[rVV10] NiSi2 in Fm-3m, cubic: volume per atom = 13.7 Å³/atom; vs experiment: volume = 13.17 Å³/atom (diffraction)
[HSE06] BaSiSe3 in C2/m: volume per atom = 29.3 Å³/atom
[vdW-DF-cx] As5P3 in P3m1, trigonal, ε_[11-20] = +3%, uniaxial: volume per atom = 22.8 Å³/atom
[rev-vdW-DF2] TeAsBr in P3m1: volume per atom = 28.7 Å³/atom
[r2SCAN] Ni5Si in Cmmm, orthorhombic: volume per atom = 10.4 Å³/atom
[PET-OMat-S (machine-learned potential)] AlCu2S4Tl in I-42m, tetragonal: volume per atom = 20.7 Å³/atom
[PET-MAD-S 1.6 (machine-learned potential)] Ca3N6W2 in I4/mmm, tetragonal, -3.6% (001) biaxial strain: volume per atom = 12.9 Å³/atom
[PET-MAD-S 1.6 (machine-learned potential)] HfSc2Zn in P4/mmm, tetragonal: volume per atom = 21.0 Å³/atom
[HSE06] LaSi5 in Immm, orthorhombic: volume per atom = 18.5 Å³/atom
[PET-OMat-S (machine-learned potential)] LaPPd in I41md, tetragonal: volume per atom = 21.4 Å³/atom
[HSE06+D3(BJ)] Bi2BrI3P2Te4 in Cm, monoclinic: volume per atom = 31.6 Å³/atom
[r2SCAN] Cd2GeO6Zn3 in R3, rhombohedral: volume per atom = 13.5 Å³/atom
[r2SCAN+rVV10] CrCu2S4 in I-42m, tetragonal: volume per atom = 19.3 Å³/atom
[r2SCAN+D3(BJ)-ATM] CuLuO2 in P63/mmc, hexagonal, -0.5% (10-10) biaxial strain: volume per atom = 14.3 Å³/atom
[MS0] Ca2La4Sn2PN in I4/mmm: volume per atom = 29.1 Å³/atom
[PET-OMAD-S (machine-learned potential)] vacancy-ordered double perovskite Br6Cs2Hf: volume per atom = 34.8 Å³/atom
[r2SCAN] Be7PbS5Se3 in P3m1, trigonal: volume per atom = 17.2 Å³/atom
[PBEsol] GeMoO2 in C2/m, monoclinic, -3% (010) biaxial strain: volume per atom = 11.2 Å³/atom
[r2SCAN-L] Al2LaZn3 in P6/mmm: volume per atom = 18.6 Å³/atom
[HSE06] AlGa4N2P3 in R3m, rhombohedral: volume per atom = 16.6 Å³/atom
[SevenNet-l3i5 (machine-learned potential)] PbSe2 in I4/mcm, tetragonal: volume per atom = 27.9 Å³/atom
[PET-OMat-S (machine-learned potential)] Pt4Pd4MgCd in C2/m: volume per atom = 15.9 Å³/atom
[PET-OMAD-S (machine-learned potential)] AlCsS2 in Ama2, orthorhombic: volume per atom = 33.3 Å³/atom
[LDA] AgCuPS4 in I-4, -3% biaxial strain in the (001) plane: volume per atom = 19.9 Å³/atom